First-principles data

Calculations on orthorhombic CsPbBr3 (space group Pnma) with DFT (r2SCAN) yield a lattice constant a of 9.850 Å, a unit-cell parameter b of 4.612 Å, a lattice constant c of 16.94 Å, a ρ_calc of 5.005 g cm⁻³, a mean nearest-neighbour (NN) spacing of 3.116 Å and a min. Br–1NN distance of 2.864 Å. Experiment gives CsPbBr3 (Pnma) a = 8.244, b = 11.735, c = 8.198 Å (293 K, diffraction, on the paper's own axes) and a density of 4.87 g/cm³ (orthorhombic, 300 K).